First-principles data

| formula | space group | system | measured | method | remark | result |
|---|---|---|---|---|---|---|
| Mg1 Na1 P1 | P4/nmm | - | - | r²SCAN | - | volume 21.3 Å³/atom |
| Mg3NiO4 | Pm-3m | (100) surface | - | r²SCAN+U | - | surface energy 1.12 J/m2 |
| Cs3 Ga1 O3 | C2/m | - | - | GGA-PBEsol | - | binding energy of a hydrogen-like donor 32.0 meV; orbital radius of a hydrogen-like donor 14.9 Å; static permittivity that screens a point charge 16.1 |
| Mn1 Si1 Y1 | P4/nmm | ISPIN = 1 | - | r²SCAN+rVV10 | - | formation energy -0.35 eV/atom |
| FeSi-type RuGe | - | - | band gap = 0.15 eV (B20 cubic, ceramic, electrical resistivity) | HSE | - | computed band gap 0.61 eV |
| In2SiS4 | C2/m | - | - | r²SCAN | - | bulk modulus 57 GPa |
| Lu2MoO6 | C2/c | - | - | the study of doping limits (r²SCAN, against HSE06's band edges) | - | n-type doping limit below the conduction-band bottom 0.00 eV; p-type doping limit above the valence-band top 1.33 eV; lower doping limit 0.00 eV |
| PtAu | P4/nmm | - | - | r²SCAN | - | bulk modulus 203 GPa |
| Ba1 Ge2 Li3 | C2/m | - | - | r²SCAN | - | shear modulus 18 GPa; Young's modulus 45 GPa |
| Ba3 O5 Ti1 | I4/mcm | - | - | r²SCAN | - | formation energy -3.18 eV/atom |
| K1 Pd4 Sn2 | I4/mcm | - | - | r²SCAN | - | bulk modulus 97 GPa |
| Ac1 Bi3 S6 | P2₁/m | - | - | r²SCAN | - | density 6.37 g/cm³; energy above competing phases -13 meV/atom; cohesive energy 3.76 eV/atom |
| lithium cyanide | Pnma | - | - | HSE | - | computed least direct gap 6.81 eV |
| Al1 As1 Ga1 P1 | R3m | Cl interstitial | - | r²SCAN, against HSE06's band edges | - | defect's donor level, below the conduction-band bottom 1.08 eV; defect's acceptor level, above the valence-band top 1.01 eV; defect's deepest level, from the nearer band edge 1.01 eV |
| Al1 Fe8 Zr3 | R3m | - | - | r²SCAN | - | volume 14.3 Å³/atom |
| P2 Sr1 | P2₁/c | - | - | HSE | - | net magnetic moment 0.00 μB/atom |
| Ag1 Al1 Te4 Zn2 | I-42m | - | - | r²SCAN | - | volume 29.6 Å³/atom |
| Pt2 Si3 | P6₃/mmc | isolated Sc impurity | - | r²SCAN | - | heat of solution of Sc -2.11 eV; heat of solution of Sc at saturation 0.39 eV; change of volume by one atom of Sc 6.3 Å³; binding energy of Sc with a vacancy -0.21 eV |
| brown phase BaNd₂CuO₅ | - | - | volume = 14.52 Å³/atom (diffraction) | r²SCAN | - | volume 14.6 Å³/atom |
| sodium thallide | P6₃/mmc | (0001) facet, slab: large | - | RPBE | relaxed again to a volume 13% larger than its try's | adsorption energy of N by RPBE 2.14 eV |
| Ni4 P3 Sc1 | P4/mmm | - | - | r²SCAN | - | volume 12.4 Å³/atom |
| α-hafnium metal | - | (11-22) facet | - | r²SCAN+rVV10 | - | surface energy 2.40 J/m2 |
| Sr2NbMoO6 | C2/m | - | - | r²SCAN+rVV10 | - | net magnetic moment 0.00 μB/atom |
| Na2 Se4 Si1 Zn1 | I-4 | - | - | HSE | - | computed least direct gap 3.26 eV |
| Bi1 Sb1 Te4 Tl2 | P2/m | neutral Te-site vacancy | - | r²SCAN+rVV10 | - | change of the net moment by a vacancy 0.00 μB |
| La1 Na3 O3 | Pm-3m | - | - | r²SCAN+rVV10 | - | density 3.72 g/cm³; energy above competing phases 32 meV/atom; cohesive energy 4.54 eV/atom |
| rutile tin(IV) oxide | - | F interstitial | - | the study of a defect (r²SCAN, against HSE06's band edges) | - | defect's formation energy in mid-gap, under the growth that favours it 3.07 eV; interstitial's formation energy in mid-gap, from its element 0.65 eV |
| Pr7AlNb8O32 | C2 | - | - | HSE | 4f levels left out | computed band gap 5.21 eV |
| InSbTe2 | R-3m | - | - | r²SCAN+rVV10 | - | density 6.52 g/cm³; energy above competing phases 89 meV/atom; cohesive energy 2.81 eV/atom; states at Fermi level 0.05 per eV per atom |
| Pt2 Rb1 Te3 | R-3m | (0001) facet | - | RPBE | relaxed again to a c axis 10% longer than its try's | adsorption energy of O by RPBE 1.787 eV; adsorption energy of OOH by RPBE 4.37 eV; adsorption energy of O less that of OOH by RPBE -2.59 eV |
| Ga4AsP3 | Amm2 | - | - | r²SCAN+rVV10 | - | bulk modulus 86 GPa |
| Al2 Sn1 Ti5 | I4/mmm | - | - | r²SCAN | - | bulk modulus 116 GPa |